RbTlCuAuI4 (C2), -1% uniaxial strain along [100]
functional: rev-vdW-DF2
cell volume per atom: 38.7 Å³/atom

Ag2 S3 Sb2 Se3 (Cm, No. 8)
functional: DFT (PBEsol)
cell volume per atom: 22.4 Å³/atom

Au3 Li1 Y4 (P4/mmm, No. 123)
functional: AM05
cell volume per atom: 23.0 Å³/atom

Au2 Bi1 Na4 P1 (Amm2, No. 38)
functional: DFT (r2SCAN)
cell volume per atom: 24.2 Å³/atom

layered perovskite LiLaTiO4
functional: PET-MAD-S 1.6 (machine-learned potential)
cell volume per atom: 12.2 Å³/atom
expt.: volume = 12.28 Å³/atom (diffraction)

In5 Pt1 Zr1 (P4/mmm, No. 123)
functional: DFT (PBEsol)
cell volume per atom: 21.7 Å³/atom

Al1 Bi1 O6 Sr2 (I4/m, No. 87)
functional: hybrid DFT (HSE06)
cell volume per atom: 12.4 Å³/atom

zinc blende ZnO
functional: DFT-LDA
cell volume per atom: 11.4 Å³/atom
expt.: ZnO (P63mc): volume = 11.90 Å³/atom (293 K, diffraction)

K1 Na1 O4 Os1 (I-4, No. 82)
functional: WC
cell volume per atom: 19.4 Å³/atom

Ag3TaSSe3 (R3m), -2.25% biaxial strain in the (0001) plane
functional: r2SCAN+D3(BJ)-ATM+SOC
cell volume per atom: 28.2 Å³/atom

Ag1 Au1 Pt2 (P2/m, No. 10), -1% biaxial strain in the (001) plane
functional: DFT (PBEsol)
cell volume per atom: 15.6 Å³/atom

SiC (I212121)
functional: DFT (PBEsol)
cell volume per atom: 10.9 Å³/atom
expt.: SiC (24-layer polytype, R3m): volume = 10.37 Å³/atom (diffraction)

Cu1 Ni1 Si2 Y1 (I-4m2, No. 119)
functional: MACE-MPA-0 (machine-learned potential)
cell volume per atom: 15.6 Å³/atom

Co1 Mn1 Ni1 Zn1 (F-43m, No. 216)
functional: hybrid DFT (HSE06)
remark: doubtful
cell volume per atom: 12.8 Å³/atom

MgHg5Se4Te2 (P3m1), +2% biaxial strain in the (0001) plane
functional: LC-ωPBE
cell volume per atom: 30.0 Å³/atom

K1 O3 (P2_1, No. 4)
functional: DFT (r2SCAN)
cell volume per atom: 15.0 Å³/atom
expt.: K1 O3 (I4/mcm): volume = 16.35 Å³/atom (diffraction)

FrPdSe2 (Cmcm)
functional: DFT (r2SCAN)
cell volume per atom: 42.0 Å³/atom

Ge1 Pd1 Si1 Zr1 (Pmn2_1, No. 31)
functional: DFT (r2SCAN)
cell volume per atom: 16.6 Å³/atom

I1 Mg1 O6 Tl1 (P312, No. 149), at 16 GPa
functional: r2SCAN+rVV10
cell volume per atom: 10.9 Å³/atom

Al3BN3P (P3m1)
functional: DFT (r2SCAN)
cell volume per atom: 10.9 Å³/atom

PtAg3 (C2/m)
functional: DFT (PBEsol)
cell volume per atom: 16.1 Å³/atom

Ca1 Cs2 I4 (I4/mmm, No. 139), +0.8% biaxial strain in the (001) plane
functional: PET-MAD-S 1.6 (machine-learned potential)
cell volume per atom: 52.4 Å³/atom

S5 Se5 Sn2 Zr3 (P3m1, No. 156)
functional: r2SCAN+D3(BJ)
cell volume per atom: 24.3 Å³/atom

Bi1 In1 Sb2 Se6 (Imm2, No. 44)
functional: DFT (r2SCAN)
cell volume per atom: 26.5 Å³/atom

Al1 In2 N4 Y1 (Pm, No. 6)
functional: DFT (PBEsol)
cell volume per atom: 14.6 Å³/atom

RuRhPt2 (P4/mmm)
functional: DFT (PBEsol)
cell volume per atom: 14.2 Å³/atom

Cd4Zn3S5Te2 (R3m), +0.5% biaxial strain in the (0001) plane
functional: r2SCAN+rVV10
cell volume per atom: 25.1 Å³/atom

Pt3 Rh1 (P4/mmm, No. 123)
functional: hybrid DFT (HSE06)
cell volume per atom: 14.7 Å³/atom

Al2 O6 W1 (P-31m, No. 162)
functional: LAK
cell volume per atom: 9.4 Å³/atom

Cu1 Li5 O4 (C2/m, No. 12), -1.5% biaxial strain in the (100) plane
functional: hybrid DFT (HSE06)
cell volume per atom: 9.2 Å³/atom

Al2 Fe1 Rh3 (P4/mmm, No. 123)
functional: DFT (PBEsol)
cell volume per atom: 13.1 Å³/atom

rock salt CrC, +1.6% biaxial strain in the (110) plane
functional: optB88-vdW
cell volume per atom: 8.9 Å³/atom